Simulation summary

When TaSiC2 (P63mc, hexagonal) (+4.5% uniaxial strain parallel to [1-100]) is calculated with PW91, the density of states within about 0.2 eV of the Fermi energy is 0.363 states/eV per atom.
When B2NP (P-6m2, hexagonal) (pressurized to 3 GPa) is calculated with PBE+D3(BJ), the relative volume change is -8.412 %.
We ran GGA-PBEsol on ScGe (Cmcm, orthorhombic) ((100) biaxial strain, ε = +1%) and found that its volume per atom is 18.8 Å^3/atom.
When PtIrGeSi (Pmn21, orthorhombic) is calculated with LDA, the theoretical bandgap energy is 0.00 eV.
We ran MACE-MPA-0 (machine-learned potential) on NbO2 (Pbca, orthorhombic) ((001) biaxial strain, ε = -2%) and found that its strain energy is 8.911 meV per atom and its avg. in-plane stress (+ = tension) is -6.178 GPa.
When Mg6SnS4Te3 (Immm) (+0.5% biaxial strain in the (001) plane) is calculated with PET-OMAD-S+D3(BJ) (machine-learned potential), the volume per atom is 21.2 Å^3/atom.
When PtAs2 (Pnnm) is calculated with GGA-PBE, the density of states within about 0.2 eV of the Fermi energy is 0.142 states/eV per atom, the Hill shear modulus is 68.91 GPa, the Young's modulus E in the Hill approximation is 175.3 GPa, the Poisson's ratio (Voigt–Reuss–Hill average) is 0.272, the vL (polycrystal) is 4.721 km s⁻¹ and the vt (polycrystal) is 2.642 km s⁻¹.
We ran r²SCAN on Al2PAs (R3m, rhombohedral) ((0001) biaxial strain, ε = -2.4%) and found that its volume per atom is 21.0 Å^3/atom.
We ran EAM (force field) on purple gold (AuAl2) (-0.8% uniaxial strain parallel to [001]) (remark: without LO-TO splitting) and found that its top zone-centre optical mode is 195 1/cm.
When CsBa2AsCl2 (P-6m2, hexagonal) is calculated with MACE-MPA-0 (machine-learned potential), the lowest ω_opt(Γ) (< 0 if imaginary) is 32.74 1/cm.
When WTiO4 (Pnc2, orthorhombic) is calculated with SevenNet-0 (machine-learned potential), the volume per atom is 11.5 Å^3/atom.
We ran GGA-PBE on NaTl (P4/mmm, tetragonal) (P4/mmm atomic arrangement) and found that its crystallographic density Dx is 6.252 g/cm^3, its nearest-neighbor distance averaged over all atoms is 3.343 angstrom, its lattice parameter a is 5.394 angstrom and its lattice parameter c is 8.302 angstrom.
In experiments on WS2 (P63/mmc), the volume is 17.68 Å³/atom (diffraction). We ran GFN1-xTB (tight binding) on WS2 (P63/mmc, hexagonal) and found that its volume per atom is 17.1 Å^3/atom.
When NbW (Cmm2, orthorhombic) is calculated with MACE-MPA-0 (machine-learned potential), the volume per atom is 17.1 Å^3/atom.
When beta′-AuZn (applied [001]–[110] shear of +3%) is calculated with GGA-PBE, the lowest ω_opt(Γ) (< 0 if imaginary) is 115.5 1/cm.
When W4S3Se5 (P3m1, trigonal) (P3m1 ordering, 30% unlike pairs) is calculated with PBE+D3(BJ), the formation energy from the elements is -0.69 eV per atom.
When Pb2SSe (R3m, rhombohedral) is calculated with GGA-PBE (remark: doubtful), the lattice parameter a is 4.265 angstrom and the lattice parameter c is 28.36 angstrom.
We ran optB86b-vdW on Al2H (R-3m, rhombohedral) and found that its density of states within about 0.2 eV of the Fermi energy is 0.302 states/eV per atom and its mean magnitude of the group velocity on the Fermi surface is 12.12 10⁵ m/s.
When CaNi2B2O7 (R-3c) is calculated with r²SCAN, the magnetization M is 0.00 Bohr magnetons per atom.
We ran rVV10 on SnSi4C3Ge2 (P3m1, trigonal) and found that its lattice parameter a is 3.164 angstrom, its lattice parameter c is 17.72 angstrom, its crystallographic density Dx is 4.456 g/cm^3 and its nearest-neighbor distance averaged over all atoms is 2.118 angstrom.
When CaSeO4 (F-43m, cubic) is calculated with revTPSS, the CBM effective mass is 0.42 m_0.
When SrPbTiSnO6 (Pmm2) (+1.5% biaxial strain in the (001) plane) is calculated with LDA, the theoretical lowest direct bandgap is 2.722 eV.
In the lab, AgInSe2 (I-42d) shows a longitudinal speed of sound of 3.296 km/s (tetragonal chalcopyrite, ceramic, ultrasonic resonance interference), a transverse speed of sound of 1.515 km/s (tetragonal chalcopyrite, ceramic, ultrasonic resonance interference) and a Debye temperature of 138 K (chalcopyrite, single crystal). When chalcopyrite AgInSe2 is calculated with r²SCAN+D3(BJ), the elastic tensor component C33 is 61.98 GPa, the elastic tensor component C44 is 17.42 GPa, the Poisson's ratio (Voigt–Reuss–Hill average) is 0.390, the vL (polycrystal) is 3.514 km s⁻¹, the vt (polycrystal) is 1.492 km s⁻¹ and the θD from elastic constants is 166.1 K.
We ran PET-OMAD-S (machine-learned potential) on CsCdIBr2 (P4/mmm) and found that its bulk modulus B is 27 GPa.
When SnPtS4 (P2/m, monoclinic) is calculated with rev-vdW-DF2, the avg. NN distance at the Sn site (6 neighbors) is 2.583 angstrom.
When unstrained SiC (3-layer polytype, F-43m) is measured, the highest zone-centre phonon is 795 cm⁻¹ (Raman). When SiC (Amm2, orthorhombic) ((001) biaxial strain, ε = +1%) is calculated with GGA-PBEsol (remark: without LO-TO splitting), the top zone-centre optical mode is 874 1/cm.
When BN (P-6m2, hexagonal) ((0001) biaxial strain, ε = +4.5%) is calculated with rev-vdW-DF2, the lowest ω_opt(Γ) (< 0 if imaginary) is 57.22 1/cm.
When InN (P63mc) is measured, the Vickers hardness is 11.2 GPa. When cubic InN is calculated with PBEsol+D3, the Hill shear modulus is 50.81 GPa, the Young's modulus E in the Hill approximation is 136.1 GPa, the energy relative to wurtzite is 11.36 meV per atom, the Poisson's ratio (Voigt–Reuss–Hill average) is 0.339, the HV (empirical estimate) is 7.672 GPa and the vL (polycrystal) is 5.451 km s⁻¹.
When CoSbO4 (I-4m2) (+0.8% biaxial strain in the (100) plane) is calculated with SevenNet-l3i5 (machine-learned potential), the volume per atom is 12.5 Å^3/atom.
We ran GGA-PBEsol on Sr2HfZrO6 (P4/mmm) (remark: without LO-TO splitting) and found that its top zone-centre optical mode is 793 1/cm.
In experiments on VO2 (P42/mnm), the volume is 9.77 Å³/atom (diffraction). When rutile VO2 is calculated with GGA-PBE, the volume per atom is 9.9 Å^3/atom.
When K4GaTaCl12 (R-3m, rhombohedral) is calculated with GGA-PBEsol, the theoretical lowest direct bandgap is 1.420 eV.